Simulation summary

| Formula | Symmetry | Case | Method | Remark | Result | lab value |
|---|---|---|---|---|---|---|
| Ar | Fm-3m | at 4.5 GPa | PET-OMat-S+D3(BJ) (machine-learned potential) | - | volume per atom 29 Å3/atom | - |
| Y6ScInN8 | C2/m | -1% biaxial strain in the (001) plane | r²SCAN | - | volume per atom 14 Å3/atom | - |
| trigonal Na2IrF6 | P-31m | (0001) in-plane biaxial strain of +1% | DFT-LDA | - | total magnetic moment per atom 0.1 μB per atom | - |
| rhombohedral Ge2S3H2 | R-3 | - | r²SCAN+D3(BJ) | - | electron band mass 0.75 m₀ | - |
| trigonal In7GaSe5S3 | P3m1 | external pressure of 3 GPa | HSE06+D3 | - | volume per atom 26 Å3/atom | - |
| NiRhAl4 | P3m1 | - | PET-OMat-S (machine-learned potential) | - | heat of formation -0.4 eV atom⁻¹ | - |
| hexagonal La2O3 | - | +2% strain applied along the [11-20] axis | BLYP | doubtful | electron band mass 1.45 m₀ | - |
| rhombohedral RbClF6 | R-3m | - | DFT-LDA | - | hole effective mass mh* harmonically averaged over directions 3.883 m₀ | - |
| tetragonal ZrGaAl2 | I4/mmm | - | PET-OMAD-S (machine-learned potential) | - | c44 75.95 GPa; νH 0.200; longitudinal wave speed cL in a polycrystal 6.202 km s⁻¹; polycrystalline shear wave velocity 3.796 km s⁻¹; Debye temperature ΘD from the average sound velocity 483.3 K | - |
| B20 CrGe | P213 | at 9 GPa | TASK | - | total magnetic moment per atom 0.9 μB per atom | - |
| SnGeS2Se2 | Cm | - | r²SCAN | doubtful: it includes the strain energy of another functional's geometry | heat of formation -0.3 eV atom⁻¹ | - |
| cubic Cs2AgBiBr6 | - | external pressure of 4.5 GPa | GGA-PBEsol | - | a 10.75 Å; calculated density 5.683 g/cm3; average nearest-neighbor distance 2.870 Å; shortest Cs–neighbor distance in the first coordination shell 3.800 Å; maximum first-shell bond length around cesium 3.800 Å; ΔV/V0 -11.35 % | Cs2AgBiBr6 (cubic double perovskite, Fm-3m) at ambient pressure: a = 11.25 Å (powder X-ray diffraction) |